| crystal | symmetry | case | theory | result | measured |
|---|---|---|---|---|---|
| cubic lanthanum gallium oxide (La₃GaO) | Pm3̄m | - | linear response in PBEsol | λ 0.38 | - |
| C15 HfFe₂ | Fd3̄m | - | r2SCAN meta-GGA | largest local moment 2.46 μB; magnetization 0.99 T; spin polarization ratio at the Fermi energy (absolute value) 5 %; E(lowest non-FM order) − E(FM) 116 meV per magnetic atom | net moment = 1.12 μB/atom (at 4.2 K) |
| tetragonal barium magnesium silicide (Ba₂MgSi) | P4/nmm | - | DFT (PBE) | volumetric mass density 3.69 g/cm³; energy relative to competing phases 40 meV/atom; cohesion energy 2.72 eV per atom; electronic DOS g(E_F) 0.45 per eV per atom | - |
| orthorhombic hafnium palladium nitride (Hf₃PdN) | Cmcm | - | r²SCAN+rVV10 | atomic volume 16.3 Å³ per atom | - |
| monoclinic Hg₃Ga₂S₂Br₄ | C2/m | - | r²SCAN+rVV10 | magnetic moment per atom 0.00 μ_B/atom | - |
| tetragonal sodium copper zinc telluride (NaCuZnTe₂) | I4̄m2 | - | HSE06 hybrid DFT | calculated minimum vertical gap between the valence and conduction bands 1.55 eV | - |
| tetragonal niobium sulfide (NbS) | I4₁md | - | PBEsol with the coupling to phonons | Sommerfeld coefficient 4.13 mJ/(mol K²) | - |
| Ca4Bi2O | I4/mmm | - | r²SCAN+rVV10 | effective hole mass m_h* along the direction of largest mass 0.61 m_0; VB1–VB2 splitting at the VBM 0.00 eV; minimum interband spacing to the next-higher band over near-edge electron states 0.38 eV; minimum energy spacing between the highest and second-highest valence bands near the band edge 0.00 eV; max(⟨m_e*⟩, ⟨m_h*⟩) 0.37 m_0 | - |
| monoclinic NaSi₅BO₁₂ | P2₁ | - | r²SCAN+rVV10 | atomic volume 15.0 Å³ per atom | - |
| rhombohedral lutetium bismuth telluride (LuBiTe₃) | R3m | - | HSE06 hybrid DFT | calculated minimum vertical gap between the valence and conduction bands 1.46 eV | - |
| cubic intermetallic LiTiPdIn | F4̄3m | - | r2SCAN meta-GGA | heat of formation -0.52 eV per atom | - |
| trigonal SrCdAsH | P3m1 | - | HSE06 hybrid DFT | heat of formation -0.67 eV per atom | - |
| monoclinic francium uranium tantalum oxide (FrUTaO₆) | P2₁ | without spin polarization | r2SCAN meta-GGA | volumetric mass density 7.73 g/cm³ | - |
| monoclinic KClO₃ | - | - | vdW-DF3-opt2 | volumetric mass density 2.43 g/cm³ | density = 2.337 g/cm³ |
| NaPb2NdS4 | Cmmm | - | r²SCAN+rVV10 | min. optical phonon freq. 51 cm⁻¹; lowest polar phonon frequency 51 cm⁻¹; Reststrahlen band width (Re ε < 0) within 30–330 cm⁻¹ 81 cm⁻¹ | - |
| LaRhP | P63/mmc | - | PBEsol, Reuss's bound at 300 K | Reuss-averaged bulk modulus at 300 K (PBEsol) 117.4 GPa | - |